Computed values

- (100)-oriented RbKBi₂O₄ surface (space group C2), 6.5 Å film: HSE calculated smallest direct gap 3.399 eV
- (100)-oriented In₂Ga₂BAs₅ surface (space group I4̄m2), 7.9 Å film: HSE calculated smallest direct gap 0.923 eV
- (100)-oriented Rb₂NiAs₂ surface (space group Cmcm), 13.5 Å film: HISS calculated smallest direct gap 1.054 eV
- (010)-oriented PbCd₃Se₂Te₂ surface (space group Amm2), 5.0 Å film: GGA-PBEsol calculated smallest direct gap 1.245 eV
- Lu₂Te₃ (space group Fddd): HSE calculated smallest direct gap 1.263 eV
- ZrS2 (space group Fd-3m), (001) surface, 12.9 Å film: r²SCAN calculated smallest direct gap 0.850 eV
- Al6PAs5 (space group C2), (100) surface, 6.0 Å film: HISS calculated smallest direct gap 1.331 eV
- WTe₂ (space group P6̄m2), sheet, 1 layer: HISS calculated smallest direct gap 1.509 eV, hole mass (harmonic mean over directions) 0.341 m_e
- (112̄0)-oriented Ba₂CdZnO₂S₂ surface (space group P3m1), 10.2 Å film: HSE calculated smallest direct gap 3.359 eV
- (100)-oriented Ga₅P₃As₂ surface (space group Imm2), 3.9 Å film: r²SCAN calculated smallest direct gap 2.087 eV [measured: GaP0.6As0.4 (alloy, F-43m): smallest direct gap 2.16 eV (polycrystal, 1e+17 carriers per cm³, 300 K, electroreflectance)]
- Mg2Cd3STe4 (space group Cm), (010) surface, 9.0 Å film: HSE calculated smallest direct gap 2.661 eV
- (010)-oriented Cd₄HgS₄Te surface (space group Cm), 6.3 Å film: HISS calculated smallest direct gap 2.718 eV
- CaMgGe (space group Pnma), (001) surface, 12.4 Å film: HSEsol+SOC calculated smallest direct gap 0.336 eV
- (010)-oriented Ge₅S₂Se₂Te surface (space group Cm), 7.8 Å film: DFT-LDA calculated smallest direct gap 0.824 eV
- KSnFI₂ (space group P2₁/m): r²SCAN+rVV10 calculated smallest direct gap 2.914 eV
- MgHgZnTe₃ (space group Cm): HSE calculated smallest direct gap 1.614 eV
- MgCd3Zn2S6 (space group P31m), (10-10) surface, 17.9 Å film: HSE calculated smallest direct gap 2.980 eV
- Si₂Te₂I (space group P1̄), sheet, 4 layers: mTASK calculated smallest direct gap 2.760 eV
- hexagonal BaBr₂: HSE calculated smallest direct gap 5.013 eV
- Ba2CdP2 (space group Cmc21): GAM calculated smallest direct gap 0.955 eV
- Tl3ClBr2 (space group Immm): HSE calculated smallest direct gap 3.082 eV
- CaMg5As4 (space group P-3m1), (11-20) surface, 8.6 Å film: r²SCAN calculated smallest direct gap 1.388 eV
- CsAuSe₂S (space group C2/c): sX-LDA calculated smallest direct gap 2.106 eV
- (001)-oriented Tl₂CdGeSe₄ surface (space group I4̄2m), 6.7 Å film: sX-LDA calculated smallest direct gap 0.251 eV [measured: bulk Tl2CdGeSe4 (tetragonal, I-42m): band gap 1.71 eV]
- Cd5S2SeTe2 (space group Cm), (010) surface, 6.5 Å film: DFT-LDA calculated smallest direct gap 1.463 eV
- (100)-oriented PbSnO₃ surface (space group C2/m), 18.8 Å film: HSE calculated smallest direct gap 3.164 eV [measured: bulk PbSnO3 (Fd-3m): band gap 2.8 eV (powder, UV-vis diffuse reflectance)]
- (100)-oriented Cu₂GeSe₂Te surface (space group Imm2), 4.0 Å film: HSE calculated smallest direct gap 1.337 eV
- CaPtH4 (space group Immm), (100) surface, 3.9 Å film: HISS+SOC calculated smallest direct gap 4.031 eV
- RbCdInCl6 (space group P312), (11-20) surface, 6.7 Å film: HISS calculated smallest direct gap 5.476 eV
- (001)-oriented BaHfSe₃ surface (space group Cmcm), 5.2 Å film: HSE calculated smallest direct gap 2.291 eV
- (010)-oriented Ge₂Si₅C surface (space group Cm), 7.3 Å film: HSE calculated smallest direct gap 0.948 eV
- Hf₅SSe₉ (space group Cm): rev-vdW-DF2 calculated smallest direct gap 0.560 eV